{"compound": "SrSc4Ni5", "space_group": "P4/mmm", "system": "(110) surface, 9.0 Å film", "method": "r2SCAN", "surface energy [J/m2]": 1.14}
{"compound": "LaTaN2O", "space_group": "Pmc21", "method": "HSE06", "theoretical widest gap near the Fermi level [eV]": 2.162, "theoretical gap between filled and empty levels [eV]": 2.162, "experiment": "LaTaN2O (C2/m): band gap = 1.99 eV (powder, diffuse reflectance)"}
{"compound": "ScAsS", "space_group": "P4/nmm, tetragonal", "system": "neutral S monovacancy (V_S), 48 atoms per supercell", "method": "PBEsol", "remark": "doubtful: the moment doesn't fit the electron count, so bands are partly filled on this k-mesh", "theoretical gap between filled and empty levels [eV]": 0.000}
{"compound": "ordered Hf5Mo0.5W0.5Cu2", "space_group": "Cmmm, orthorhombic", "method": "LDA", "density of states within about 0.4 eV of the Fermi level [states/eV per atom]": 0.988}